## KFeF3 (space group Pm-3m)
r²SCAN results
largest atomic moment: 3.38 μB
magnetisation: 0.00 T
lead of parallel spins over the best other order: -79.7 meV per magnetic atom
lab value: ordered moment 4.42 μB (for Fe)

## Nb3Fe4ZnSb4 (space group R3m)
r²SCAN results
largest atomic moment: 1.69 μB
magnetisation: 0.00 T
size of the spin polarisation at Fermi level: 0.00 %
lead of parallel spins over the best other order: -21.4 meV per magnetic atom

## MnPd2F6 (space group C2/m, no. 12)
r2SCAN+U results
remark: the magnetic order is undecided
largest atomic moment: 4.17 μB
magnetisation: 0.00 T
lead of parallel spins over the best other order: -59.2 meV per magnetic atom

## Co3RuSi4 (space group R3)
r²SCAN results
largest atomic moment: 0.67 μB
magnetisation: 0.00 T
size of the spin polarisation at Fermi level: 0.00 %
lead of parallel spins over the best other order: -8.2 meV per magnetic atom

## CuCo2O4 (copper cobaltite) (space group I41/amd, no. 141)
r2SCAN+U results
largest atomic moment: 0.67 μB
magnetisation: 0.00 T
lead of parallel spins over the best other order: -17 meV per magnetic atom

## CaMn4O5 (space group R-3m, no. 166)
r2SCAN+U results
largest atomic moment: 4.28 μB
magnetisation: 0.00 T
lead of parallel spins over the best other order: -54 meV per magnetic atom

## Mn3FeCo4 (space group P4/mmm, no. 123)
r²SCAN results
largest atomic moment: 3.13 μB
magnetisation: 2.17 T
size of the spin polarisation at Fermi level: 79 %
lead of parallel spins over the best other order: 86 meV per magnetic atom

## Fe5O8 (space group P4332, no. 212)
r²SCAN results
largest atomic moment: 3.53 μB
magnetisation: 0.33 T
size of the spin polarisation at Fermi level: 100 %
lead of parallel spins over the best other order: -384 meV per magnetic atom

## BaLa2MnSe5 (space group I4/mcm, no. 140)
r²SCAN results
largest atomic moment: 4.11 μB
magnetisation: 0.00 T
lead of parallel spins over the best other order: -20 meV per magnetic atom

## Fe2Ga (space group Cmmm, no. 65)
r²SCAN results
largest atomic moment: 2.79 μB
magnetisation: 1.59 T
size of the spin polarisation at Fermi level: 26 %
lead of parallel spins over the best other order: 54 meV per magnetic atom

## Sr2LaV2O7 (space group I4/mmm, no. 139)
r²SCAN results
largest atomic moment: 1.10 μB
magnetisation: 0.00 T
size of the spin polarisation at Fermi level: 0.00 %
lead of parallel spins over the best other order: -19 meV per magnetic atom

## SrBe4TcO7 (space group P63mc, no. 186)
r2SCANh results
largest atomic moment: 1.77 μB
magnetisation: 0.00 T
lead of parallel spins over the best other order: -17 meV per magnetic atom